{"formula": "AuTiZr2", "sg": "P4/mmm", "case": "+1.6% equibiaxial strain in (100)", "xc": "EAM (force field)", "strain energy per atom [meV atom⁻¹]": 5.007, "mean biaxial stress (tension positive) [GPa]": 2.398}
{"formula": "Cd2HgS2Te", "sg": "P3m1", "xc": "r²SCAN", "formation energy from the elements [eV per atom]": -0.51}
{"formula": "AgAl5", "sg": "P-1", "xc": "EAM (force field)", "compression modulus [GPa]": 91}
{"formula": "Pb3Se2Te", "sg": "P-3m1", "xc": "r²SCAN", "calculated lowest direct bandgap [eV]": 0.817}
{"formula": "BeTe4Zn3", "sg": "P-43m", "case": "under biaxial strain of +1.5% in the (111) plane, other dimensions fixed", "xc": "PBEsol", "static ε_r": 11.1}
{"formula": "CaInMgZn2", "sg": "F222", "xc": "r²SCAN", "mean atomic volume [Å3/atom]": 22.0}
{"formula": "Ca2H2Te", "sg": "I4/mmm", "xc": "MS2", "remark": "doubtful: it includes the strain energy of another functional's geometry", "formation energy from the elements [eV per atom]": -1.09}
{"formula": "calcium dicarbide", "sg": "P42/mnm", "xc": "vdW-DF3-opt1", "remark": "without LO-TO splitting", "top zone-centre optical mode [cm^-1]": 1918, "measured": "CaC2 (I4/mmm): highest zone-centre phonon 1858 cm⁻¹ (Raman)"}